Calculated properties

crystal; symmetry; system; method; remark; result; observed
Pb2V2Te5; P-3m1; -; LDA; -; "electronic density of states near the Fermi level (within about 0.2 eV) 0.876 states/eV per atom; spin polarization near the Fermi level 92.51 %; largest atomic spin magnetic moment 2.052 Bohr magnetons"; -
w-BN; P63mc; -3% uniaxial strain along [11-20]; PBEsol; -; "a 2.532 Å; c-axis lattice parameter 4.211 Å; density 3.588 g/cm^3; average nearest-neighbor distance ⟨dNN⟩ 1.536 Å; minimum distance from N to its nearest neighbors 1.536 Å; longest N–X distance (X = first-shell neighbor) 1.574 Å"; unstrained BN (wurtzite, P63mc): a = 2.55, c = 4.213 Å, density = 3.48 g/cm³ (300 K)
FeCo2PtNi4; P-4m2; -; PBEsol; -; "a 3.566 Å; c-axis lattice parameter 7.048 Å; density 11.18 g/cm^3; average nearest-neighbor distance ⟨dNN⟩ 2.475 Å"; -
lead manganite; P63/mmc, no. 194; -; r²SCAN; -; largest atomic spin magnetic moment 2.814 Bohr magnetons; -
B3 zinc oxide; -; uniaxial [111] strain of +1.6%, laterally clamped; PET-MAD-S 1.6+D3(BJ) (machine-learned potential); without LO-TO splitting; highest phonon wavenumber at q = 0 (without LO–TO splitting) 387 cm⁻¹; unstrained ZnO (P63mc): highest zone-centre phonon = 551.7 cm⁻¹ (single crystal, 10 K, inelastic neutron scattering)
SSe6TeZr4; P3m1, no. 156; -; LDA (VWN); -; electronic density of states near the Fermi level (within about 0.4 eV) 0.192 states/eV per atom; -
ReSe4Sn; P2/m, no. 10; pressure: 1 GPa; rev-vdW-DF2; -; net magnetic moment μ 0.00 μB per atom; -
orthorhombic tridymite (silica); C2221, no. 20; -; PBE; -; "a 5.044 Å; unit-cell edge length b 8.923 Å; c-axis lattice parameter 8.378 Å; density 2.116 g/cm^3; average nearest-neighbor distance ⟨dNN⟩ 1.620 Å; minimum distance from Si to its nearest neighbors 1.616 Å"; a = 5.034, b = 8.755, c = 8.212 Å (diffraction, on the paper's own axes), density = 2.26 g/cm³ (α-tridymite)